Computed values

In experiments on unstrained Au2PbP2 (Cmcm), the volume is 20.64 Å³/atom (diffraction). With PET-OMat-S (machine-learned potential), we obtain for orthorhombic Au₂PbP₂ (#63) (+1.5% biaxial strain parallel to (010)) a volume of 22 A^3/atom.
Calculations on V3O4 (Fd-3m) (-2.4% biaxial strain in the (001) plane) with MACE-MPA-0 (machine-learned potential) yield a volume of 11 A^3/atom.